Computed values

According to PET-OMat-S (machine-learned potential), ZnMn2O4 (space group I41/amd) (+2.4% uniaxial strain along [001]) (remark: not the ground state) has a mean atomic volume of 11.5 A^3/atom. In experiments on unstrained ZnMn2O4 (I41/amd), the volume is 10.80 Å³/atom (diffraction).